| Formula | Symmetry | Case | Functional | Remark | Result | expt. |
|---|---|---|---|---|---|---|
| orthorhombic HfTi3O8 | Cmmm, no. 65 | - | PBE | - | hole mass (harmonic mean over directions) 2.511 m_e | - |
| InGaSe2 | P-6m2 | -1.6% biaxial strain in the (0001) plane | PBE+D3(BJ) | - | hole mass (harmonic mean over directions) 0.229 m_e; energy relative to the unstrained cell 4.179 meV/atom; mean in-plane stress, positive in tension -1.536 GPa | - |
| monoclinic Cd6Hg2MgZnTe10 | Pm, no. 6 | +2% (001) biaxial strain | PBE | doubtful: the gap is so narrow that the bands may be inverted | hole mass (harmonic mean over directions) 0.425 m_e | - |
| theta-Al2O3 | C2/m, no. 12 | uniaxially strained by +1.6% along [010] | BLYP+D3(BJ) | - | hole mass (harmonic mean over directions) 3.810 m_e | - |
| orthorhombic SnO | Cmc2_1, no. 36 | - | r²SCAN+rVV10 | - | hole mass (harmonic mean over directions) 0.826 m_e | - |
| tetragonal Al4P3As | I-42m, no. 121 | - | PBEsol | - | hole mass (harmonic mean over directions) 0.316 m_e; shear modulus (Hill average) 44.12 GPa; Young's modulus (Hill average) 112.5 GPa; elastic constant C11 122.8 GPa; elastic constant C12 63.29 GPa | - |
| orthorhombic HfSn2SiO8 | Pmmm, no. 47 | - | rSCAN | - | hole mass (harmonic mean over directions) 2.045 m_e | - |
| tungstenite (WS2) | P6_3/mmc, no. 194 | +3% equibiaxial strain in (0001), other strain components zero | LDA (VWN) | - | hole mass (harmonic mean over directions) 0.624 m_e | WS2 (single layer, P63/mmc): hole mass 0.39 m_e (monolayer, film, 300 K, parabolic fit of ARPES bands) |
| rhombohedral RbAgBrI | R3m, no. 160 | - | PBE | - | hole mass (harmonic mean over directions) 0.885 m_e | - |
| Al8Te4Se3S | P3m1 | - | r²SCAN+D3(BJ) | - | hole mass (harmonic mean over directions) 0.456 m_e | - |
| TiZrS4 | P3m1 | -1.5% uniaxial strain along [11-20] | WC | doubtful: the gap is so narrow that the bands may be inverted | hole mass (harmonic mean over directions) 0.309 m_e | - |
| monoclinic Zn2Sn2GeO8 | C2/m, no. 12 | - | TPSS | doubtful | hole mass (harmonic mean over directions) 1.974 m_e | - |
| tetragonal Zn5S3Se2 | I-4m2, no. 119 | - | PBEsol | - | hole mass (harmonic mean over directions) 0.321 m_e | - |
| GeS2O6 | P21/c | - | PBEsol | doubtful | hole mass (harmonic mean over directions) 3.710 m_e | - |
| tetragonal BaO | P4/nmm, no. 129 | cell parameters taken from PbO | PBEsol+D3(BJ) | doubtful | hole mass (harmonic mean over directions) 1.467 m_e | - |
| monoclinic Cd5S3Se2 | Cm, no. 8 | +3% (001) biaxial strain | RPBE+D3 | - | hole mass (harmonic mean over directions) 0.259 m_e | - |
| orthorhombic Sc5In3N8 | Pmm2, no. 25 | - | PBE | doubtful | hole mass (harmonic mean over directions) 0.659 m_e | - |
| monoclinic Ga4As3P | Cm, no. 8 | -3% equibiaxial strain in (001), other strain components zero | PBEsol | - | hole mass (harmonic mean over directions) 0.177 m_e; energy relative to the unstrained cell 23.89 meV/atom; mean in-plane stress, positive in tension -6.020 GPa | - |
| monoclinic Ga3AlN4 | Pm, no. 6 | +2.4% [010] uniaxial strain, lateral dimensions fixed | vdW-DF-C09 | - | hole mass (harmonic mean over directions) 0.619 m_e | - |
| trigonal TiSiC2 | P3m1, no. 156 | +1.5% (0001) biaxial strain | PBEsol | doubtful | hole mass (harmonic mean over directions) 1.431 m_e | - |
| Hf2GeSiO8 | Pmmm | - | PBEsol | - | hole mass (harmonic mean over directions) 2.259 m_e | - |
| monoclinic HfSn3O8 | P2/m, no. 10 | cell parameters taken from HfTi3O8 | PBE | - | hole mass (harmonic mean over directions) 2.237 m_e | - |
| monoclinic Mo4SSe7 | Pm, no. 6 | -1.5% (001) biaxial strain | r²SCAN+D3(BJ) | - | hole mass (harmonic mean over directions) 1.010 m_e; energy relative to the unstrained cell 7.233 meV/atom; mean in-plane stress, positive in tension -3.732 GPa | - |
| monoclinic In2GaAlO6 | Cm, no. 8 | -1.2% (100) biaxial strain | LDA | doubtful | hole mass (harmonic mean over directions) 3.709 m_e | - |
| beta-Li2SO4 | P2_1/c, no. 14 | -2.25% [010] uniaxial strain, lateral dimensions fixed | r²SCAN | doubtful | hole mass (harmonic mean over directions) 5.833 m_e | - |
| monoclinic Zr2Si2SO7 | Cm, no. 8 | - | LDA | - | hole mass (harmonic mean over directions) 1.566 m_e | - |
| orthorhombic LiAlS2 | Pmmm, no. 47 | - | PBE+D3(BJ) | - | hole mass (harmonic mean over directions) 0.622 m_e | - |
| Li2NbBiO6 | R-3 | - | PBE | - | hole mass (harmonic mean over directions) 2.252 m_e; shear modulus (Hill average) 74.21 GPa; Young's modulus (Hill average) 184.2 GPa; elastic constant C11 217.2 GPa; elastic constant C12 53.06 GPa | - |
| KSrCO3F | P-6m2 | +2% biaxial strain in the (0001) plane, other dimensions held | PBE | doubtful | hole mass (harmonic mean over directions) 2.124 m_e | - |
| hexagonal BAl2N3 | P6_3mc, no. 186 | - | PBEsol | - | hole mass (harmonic mean over directions) 0.777 m_e | - |
| matlockite-type BaFI | - | - | mBJ | doubtful | hole mass (harmonic mean over directions) 1.166 m_e | - |
| AgTaO3 | R-3c | - | revTPSS | - | hole mass (harmonic mean over directions) 1.731 m_e | - |